TiTa4NbC6 (P3m1, no. 156)
functional: HSE12s
computed bandgap: 0.00 eV

γ-TaNO, -2.4% biaxial strain in the (001) plane, other dimensions held
functional: DD-r2SCANH
computed bandgap: 3.69 eV
measured: unstrained TaNO (C2/m): band gap = 2.03 eV (powder, optical)

SnTiTe4 (P2/m, no. 10)
functional: HSE06+D3(BJ)
computed bandgap: 0.00 eV

Zr2PdAl3 (R-3m, no. 166)
functional: HSE12s
computed bandgap: 0.00 eV